First-principles data

At the PBEsol level, Cu2 Li1 Si1 [Fm-3m, #225] shows a bulk modulus of 118 GPa.
According to PBEsol, ordered Ti0.5Hf0.5C [I41/amd, #141] has a bulk modulus of 253 GPa.
According to PBEsol, 3C-silicon carbide (under 15 GPa) has a bulk modulus of 277 GPa. Measurements on SiC (β, F-43m) at ambient pressure find a bulk modulus of 220 GPa.
According to PET-MAD-S 1.6 (machine-learned potential), Al2 N4 Sc1 Y1 [R-3m, #166] has a bulk modulus of 202 GPa.
According to PBEsol, zinc-blende CdSe [F-43m] (-1.6% uniaxial strain along [001]) has a bulk modulus of 53 GPa. Experiment gives unstrained CdSe (P63mc) a bulk modulus of 55 GPa.
At the PET-OMAD-S (machine-learned potential) level, B3As2Sb [I-4m2] shows a bulk modulus of 120 GPa.
At the PET-OMAD-S (machine-learned potential) level, As2 B1 In1 [P-4m2, #115] shows a bulk modulus of 77 GPa.
At the LDA level, Mo6SiGe [Pm-3] shows a bulk modulus of 272 GPa.
At the PBEsol level, N4 Nb1 Ti3 [P4/mmm, #123] shows a bulk modulus of 309 GPa.
At the PET-OMAD-S (machine-learned potential) level, Lu1 O8 P2 Sc1 [I-4m2, #119] shows a bulk modulus of 155 GPa.
According to PBEsol, sphalerite-type cadmium telluride has a bulk modulus of 41 GPa. As measured, CdTe (F-43m) has a bulk modulus of 42 GPa (cubic ZnS type, mean cation polyhedral modulus, equals crystal's by symmetry).
At the MACE-MPA-0+D3(BJ) (machine-learned potential) level, C1 Se3 Zn1 [R-3c, #167] shows a bulk modulus of 48 GPa.
At the PBEsol level, VAs [P63/mmc] shows a bulk modulus of 159 GPa.
At the PET-OMAD-S (machine-learned potential) level, gamma''-NbNi3 [I4/mmm] shows a bulk modulus of 211 GPa.
According to PBEsol, L21 NbNi2Ga has a bulk modulus of 205 GPa.
At the PET-OMAD-S (machine-learned potential) level, As1 O8 P1 Y2 [I-4m2, #119] shows a bulk modulus of 135 GPa.
According to PBEsol, Al2 As2 Ga1 Sb1 [I-4m2, #119] has a bulk modulus of 64 GPa.
At the WC level, alpha′-Ag3In [Pm-3m] shows a bulk modulus of 99 GPa.
According to PBEsol, B2 Ti1 V1 [P4/mmm, #123] has a bulk modulus of 214 GPa.
At the PBEsol level, Ag1 Ir2 Ti1 [P4/mmm, #123] shows a bulk modulus of 253 GPa.
At the PBEsol level, zinc-blende InP [F-43m] (-2.4% uniaxial strain along [111]) shows a bulk modulus of 70 GPa. When unstrained InP (F-43m) is measured, the bulk modulus is 71.1 GPa.
At the PET-OMAD-S (machine-learned potential) level, B6 Mg2 Y1 [R-3m, #166] shows a bulk modulus of 155 GPa.
According to PBEsol, zinc-blende indium antimonide has a bulk modulus of 43 GPa. As measured, it has a bulk modulus of 46 GPa (zincblende).
At the PBEsol level, ordered Hf0.25Ti0.75 [Pm-3m, #221] shows a bulk modulus of 112 GPa.
According to PET-OMAD-S (machine-learned potential), bct indium (under 2 GPa) has a bulk modulus of 53 GPa. Experimentally, In (body-centered tetragonal, I4/mmm) at ambient pressure has a bulk modulus of 42.58 GPa (adiabatic).
According to PBEsol, α-tin (-0.8% (110) biaxial strain) has a bulk modulus of 44 GPa. Experimentally, unstrained Sn (α (diamond cubic), Fd-3m) has a bulk modulus of 42.6 GPa.
At the PBEsol level, rock-salt strontium sulfide (under 6 GPa) shows a bulk modulus of 78 GPa. Experiment gives SrS (Fm-3m) at ambient pressure a bulk modulus of 58 GPa.
At the PBEsol level, Ir3 Ni1 [P-6m2, #187] shows a bulk modulus of 343 GPa.
At the PBEsol level, Ag2CuTi [P3m1] shows a bulk modulus of 125 GPa.
At the PBEsol level, L10 PdAu [P4/mmm, #123] shows a bulk modulus of 190 GPa.
According to PET-OMat-S (machine-learned potential), C2 Mo1 Si1 [P63mc, #186] has a bulk modulus of 199 GPa.
According to PET-OMAD-S (machine-learned potential), Pd2In3 [P-3m1] has a bulk modulus of 101 GPa.